Calculated properties

Crystal, Space group, System, lab value, Functional, Average volume per atom [A^3/atom]
In5N2Sb3, R3m, -, -, DFT (PBE), 27.8
tetragonal cesium silver oxide CsAgO, I4/mmm, -, volume = 26.96 Å³/atom (diffraction), DFT (PBE), 28.5
orthorhombic Pb3GeSn2, Imm2, -, -, r2SCAN meta-GGA, 36.3
monoclinic Ga6P3As2Sb, Cm, -, -, MACE-MPA-0+D3(BJ) (machine-learned potential), 22.4
BiSbS3, Immm, -, -, DFT (PBEsol), 23.8
orthorhombic GeSiO4, Pmma, -, -, r2SCAN meta-GGA, 18.7
tetragonal Ru-Ni-Cu-Al compound RuNiCuAl, P4mm, -, -, DFT (PBEsol), 12.1
monoclinic lutetium tantalate, P2/c, -3% isotropic strain within the (001) plane, unstrained LuTaO4 (P2/c): volume = 11.92 Å³/atom (diffraction), DFT (PBE), 12.0
rhombohedral scandium bismuth iron oxide Sc2BiFeO6, R3, +3% isotropic strain within the (11-20) plane, -, DFT (PBEsol), 12.5
monoclinic MgCaCl2Br2, Cm, -, -, PBE+D3(BJ), 27.0
KCdSb, P4/nmm, +1.5% uniaxial strain along [110], -, r2SCAN meta-GGA, 32.4
orthorhombic niobium tungsten molybdenum silicide NbWMoSi6, Fmm2, -2.4% isotropic strain within the (001) plane, -, DFT (PBEsol), 13.1